At the r2SCAN+rVV10 level, B2AlP2As (space group P3m1) shows a computed bandgap energy of 0.00 eV. At the GGA-PBEsol level, CaCN2 (space group R-3m) (+1.5% biaxial strain in the (0001) plane, other dimensions held) shows an E_strain of 2.400 meV/atom and a half-trace of the in-plane stress tensor (compression negative) of 1.981 GPa. According to GGA-PBEsol, CsCl-type TiRe has a lattice parameter a of 3.082 angstrom, a mass density of 13.28 g/cm^3 and an average nearest-neighbor distance of 2.669 angstrom. In experiments on it, a = 3.104 Å (diffraction). According to PET-OMAD-S (machine-learned potential), ordered Zr0.5Hf0.5O2 (space group I41/a) has an atomic volume of 11.0 A^3/atom. According to LDA (VWN), GeSiC2 (space group R3m) (+3% biaxial strain in the (0001) plane) has a computed min. direct gap of 1.759 eV. At the GGA-PBE level, ScInAlN3 (space group P3m1) shows a hole effective mass mh* harmonically averaged over directions of 0.704 m₀. At the GGA-PBE level, CoAuAl2 (space group Fm-3m) shows a heat of formation of -0.31 eV atom⁻¹. At the GGA-PBEsol level, Ga2AlPSb2 (space group I-4m2) (on the lattice of Ga2AlPAs2) shows a hole effective mass mh* harmonically averaged over directions of 0.182 m₀. At the HSE06@PBE level, CsBr2F (space group P4/mmm) (+1% biaxial strain in the (001) plane) shows a computed bandgap energy of 3.11 eV. At the r²SCAN level, AlBP2 (space group P-4m2) shows a conduction-band effective mass of 0.45 m₀. At the r²SCAN level, ordered Ge0.75Si0.25 (space group P-4m2) shows a lattice parameter a of 3.966 angstrom, a cell parameter along the c axis of 5.604 angstrom, a mass density of 4.635 g/cm^3, an average nearest-neighbor distance of 2.418 angstrom, a shortest Ge–X distance (X in the first shell) of 2.409 angstrom and a longest Ge bond length in the first coordination shell of 2.447 angstrom. At the MACE-MPA-0 (machine-learned potential) level, Ni3InN (space group Pm-3m) shows an atomic volume of 11.7 A^3/atom.